According to DFT-LDA, wolframite-type MgMoO4 (space group P2/c) has a ΔEf of -2.61 eV/atom. When MgMoO4 (C2/m) is measured, the formation enthalpy is -329.9 kcal/mol (298 K).
According to PBE+D3, Ba3P3O10Cl (space group Pca21) has an a of 14.266 Å, a lattice parameter b of 5.596 Å and a lattice parameter c of 14.232 Å. When it is measured, a = 14.277, b = 5.597, c = 14.159 Å (293 K, diffraction, on the paper's own axes).
According to HSE06+D3, cubic Rb2S has a ΔEf of -1.22 eV/atom. Measurements on Rb2S (Fm-3m) find a formation enthalpy of -1.25 eV/atom (298 K).
According to revPBE+D3, zincblende BeS (space group No. 216) has a ΔEf of -1.07 eV/atom. In the lab, BeS (F-43m) shows a formation enthalpy of -56 kcal/mol (zincblende, 298.15 K, solution calorimetry).
At the HSEsol level, orthorhombic GeS shows a cell volume per atom of 20.1 A^3/atom. As measured, GeS (Pnma) has a volume of 20.48 Å³/atom (diffraction).
At the r²SCAN level, AlCaLiF6 (space group No. 163) shows an a of 4.987 Å and a lattice parameter c of 9.653 Å. When AlCaLiF6 (P-31c) is measured, a = 5.008, c = 9.643 Å.
According to HSE, B2 CsCl has a cell volume per atom of 36.4 A^3/atom. Experiment gives it a volume of 34.84 Å³/atom (diffraction).
According to revPBE+D3, TiNiSb (space group F-43m) has an a of 5.835 Å. When TiNiSb (F-43m) is measured, a = 5.878 Å (diffraction).